Simulation summary

compound  space group  system  theory  remark  result  experiment
tetragonal Cs₂Ag₂TiSe₄  P4₂/mcm  -  PET-MAD-S 1.6 (machine-learned potential)  -  volume 30.6 Å³ per atom  -
cubic CsPbCl₃  Pm3̄m  using the CsHgCl₃ cell parameters  SCAN  -  Poisson's ratio (Hill average) 0.375  unstrained CsPbCl3 (cubic perovskite, Pm-3m): Poisson's ratio 0.373 (323 K, Hill average of single-crystal constants, pulse ultrasonic elastic constants)
GaAlSb2  Pmn21  -  SevenNet-l3i5 (machine-learned potential)  -  shear modulus (Hill average) 17.01 GPa; Young's modulus (Hill average) 44.02 GPa; Poisson's ratio (Hill average) 0.294; Vickers hardness (empirical estimate) 2.568 GPa; longitudinal speed of sound in a polycrystal 3.513 km/s; transverse speed of sound in a polycrystal 1.898 km/s  Al0.5Ga0.5Sb (alloy, F-43m): Knoop hardness 335 kgf/mm² (polycrystal)
monoclinic ordered PdNiSi₀.₅Ge₁.₅  Pm  uniaxial [100] strain of +3%  r²SCAN  -  density of states within about 0.2 eV of the Fermi level 0.349 states/eV per atom; uniaxial stress, positive in tension 3.075 GPa  -
cubic NaBaZrBiO₆  F4̄3m  -  PBE  doubtful  hole mass (harmonic mean over directions) 1.484 m_e  -
tetragonal LaYGa₂O₆  P4/mmm  external pressure of 3 GPa  PBEsol  -  lattice constant a 3.811 Å; lattice constant c 7.615 Å; density 6.956 g/cm³; mean distance to the nearest neighbour 2.054 Å; shortest distance from O to its first shell of neighbours 1.880 Å; longest distance from O to its first shell of neighbours 1.928 Å  -
trigonal Se  P3221  -  PBE+D3(BJ)  -  bulk modulus 28 GPa  bulk modulus 14.9 GPa (single crystal, high-pressure single-crystal X-ray diffraction)
trigonal HfGeSi₂S₈  P3m1  -  PBE  -  volume 42.3 Å³ per atom  -
hexagonal MoP  P6₃/mmc  biaxial ε∥ = +2%, (0001) plane  PBEsol  -  density of states at the Fermi level 0.422 states/eV per atom; mean Fermi velocity 5.954 10⁵ m/s; energy relative to the unstrained cell 12.89 meV/atom; mean in-plane stress, positive in tension 6.979 GPa  -
hexagonal Pd₃AgCuIn  P6̄m2  external pressure of 2.5 GPa  WC  -  density of states within about 0.2 eV of the Fermi level 0.367 states/eV per atom  -
monoclinic NbMoWTiO₈  Pm  -  AM05  -  density of states within about 0.4 eV of the Fermi level 0.494 states/eV per atom  -
cubic ordered BaHf₀.₅Ti₀.₅O₃  Fm3̄m  -  PBE  -  density 7.169 g/cm³; mean distance to the nearest neighbour 2.194 Å; lattice constant a 8.209 Å; mean distance from the Hf site to its 6 nearest neighbours 2.099 Å  -
NbWMoS₆  -  sheet  r²SCAN  -  density of states within about 0.2 eV of the Fermi level 0.319 states/eV per atom  -
trigonal In₃NPAs  P3m1  biaxial ε∥ = +3%, (0001) plane  PET-OMAD-S (machine-learned potential)  -  volume 23.7 Å³ per atom  -
cubic Zr₃N₄  I4̄3d  -  PBEsol  without LO-TO splitting  highest zone-center phonon 762 cm⁻¹  -
W2Mo2S7Se  Cm  -  GFN1-xTB (tight binding)  -  electron effective mass 0.92 electron masses  -
valentinite (Sb₂O₃)  -  biaxial ε∥ = +1.5%, (001) plane  HSE06@PBE  -  computed band gap 3.03 eV  unstrained Sb2O3 (orthorhombic, Pccn): optical gap 3.3 eV
α-Ti  P6₃/mmc  -  RPBE  -  density of states within about 0.2 eV of the Fermi level 1.107 states/eV per atom; mean Fermi velocity 2.694 10⁵ m/s  -
hexagonal LiC₆  P6/mmm  -  WC  -  density of states within about 0.2 eV of the Fermi level 0.164 states/eV per atom  -
tetragonal Ca₂CuFeO₄  P4/mmm  biaxial ε∥ = +1.2%, (001) plane  RPBE  -  density of states within about 0.2 eV of the Fermi level 0.304 states/eV per atom; spin polarisation near the Fermi level -52.59 %; largest spin moment on one atom 3.028 μB  -
rhombohedral ordered Ta₁.₅Nb₁.₅Pb  R32  -  PET-OMAD-S (machine-learned potential)  -  lowest optical phonon at the zone centre (negative if imaginary) 58.05 cm⁻¹  -
R8 Ge  -  -  LDA  without LO-TO splitting  highest zone-center phonon 269 cm⁻¹  Ge (diamond type, Fd-3m): highest zone-centre phonon 301 cm⁻¹ (Raman scattering)
TiSe2  -  sheet  HSE06  doubtful: this k-mesh is coarse for a metal  work function 5.13 eV  -
rhombohedral ordered ZnSn₀.₅Si₀.₅O₃  R3  -  MACE-MPA-0 (machine-learned potential)  -  formation energy -1.91 eV per atom  -